Calculated properties

| Formula | Space group | Case | Theory | Remark | Result | experimental value |
|---|---|---|---|---|---|---|
| NbWS2Se2 | Cm | sheet, 2 layers | PBE+D3(BJ) | - | cleavage energy 0.66 J/m2 | - |
| Li5 Na1 P2 (112̄0) | P3m1 | 8.6 Å thick film | PBEsol | - | electron affinity 2.55 eV | - |
| TiTaAl4 | Amm2 | (010) surface, 7.8 Å film | r2SCAN | - | work function 4.35 eV | - |
| Ge3 N8 Si1 Sn2 | Pm | - | PBE | - | lattice constant a 8.214 Å; lattice constant b 3.189 Å; lattice constant c 8.269 Å; density 5.189 g/cm³; mean distance to the nearest neighbour 1.851 Å; β of the conventional cell 118.4 ° | - |
| Al4 As2 Ga1 P3 (112̄0) | R3m | 3.9 Å thick film | WC | doubtful: it includes the strain energy of another functional's geometry | surface energy 0.75 J/m2 | - |
| Fe1 La2 O2 S2 (010) | C2/m | 5.8 Å thick film | PBEsol | - | electron affinity 2.10 eV | - |
| Mg2 S1 Te3 Zn2 (010) | Cm | 4.3 Å thick film | PBEsol | - | surface energy 0.27 J/m2 | - |
| Mg1 O1 | - | - | LDA | - | volume 9.0 Å³/atom | volume 9.35 Å³/atom (300 K, diffraction) |
| half-Heusler MgCuSn (110) | - | 4.4 Å thick film | PBEsol | - | surface energy 0.96 J/m2 | - |
| B2 N1 P1 (112̄0) | P3m1 | 7.2 Å thick film | PBEsol | - | electron affinity 3.98 eV | - |
| Ag3 P1 S4 (100) | Pmn2₁ | 11.3 Å thick film | PBE | - | ionization potential 5.66 eV | - |
| Al1 In1 N2 | P4̄m2 | - | revTPSS | - | energy of mixing from AlN and InN in the F-43m structure 54.12 meV/atom | - |
| Cl4 Mg1 Zn1 | C2/m | - | PBE+D3(BJ) | - | volume 21.6 Å³/atom | - |
| ThCr2Si2-type BaPd₂As₂ | - | - | PET-OMat-S (machine-learned potential) | - | volume 21.6 Å³/atom | - |
| Ge2 Nb3 Se2 Ta1 | C2 | - | WC | - | energy of mixing from Nb2GeSe and Ta2GeSe in the Imm2 structure 4.582 meV/atom | - |
| AlN | - | (11-20) film, about 11 Å thick, with In for the outermost Al | PBEsol | - | electron affinity 3.88 eV | - |
| Au1 Co1 Fe2 | Pmmm | - | EAM (force field) | - | bulk modulus 147 GPa | - |
| Ta3WMo2 | Amm2 | - | PET-OMAD-S (machine-learned potential) | - | bulk modulus 220 GPa | - |
| As5 Ga2 In3 (100) | I4̄m2 | 8.5 Å thick film | LAK | doubtful: it includes the strain energy of another functional's geometry | surface energy 0.60 J/m2 | - |
| 1T-PtSe2 | P-3m1 | - | SevenNet-0 (machine-learned potential) | doubtful: it includes the strain energy of another functional's geometry | formation energy -0.36 eV/atom | - |
| Cl6 Li2 Re1 | R3̄ | ultrathin sheet, number of layers: 2 | HSE06@PBE | - | magnetic moment 0.33 μB/atom | - |
| Ge3 Si1 | P1̄ | manganese incorporated on the silicon sublattice (MnSi), 1-in-8 replacement | PBEsol | - | computed gap between filled and empty levels 0.000 eV | - |
| Ge1 Mg1 O3 | C2/m | - | rigid-ion Morse (force field) | - | shear modulus (Hill average) 66.72 GPa; Young's modulus (Hill average) 169.6 GPa; Poisson's ratio (Hill average) 0.271; longitudinal speed of sound in a polycrystal 6.995 km/s; transverse speed of sound in a polycrystal 3.919 km/s; elastic Debye temperature 582.5 K | Ge1 Mg1 O3 (ilmenite structure, R-3): longitudinal speed of sound 7.97 km/s (polycrystal), transverse speed of sound 4.21 km/s (polycrystal) |
| Ba3 Li1 O9 Ru2 | P6₃/mmc | neutral barium-site vacancy (VBa) (site 2 of 2), simulation box of 30 atoms | PBE | not the ground state; doubtful | mean outward shift of the defect site's first shell of neighbours 0.030 Å; largest shift of a host atom 0.278 Å | - |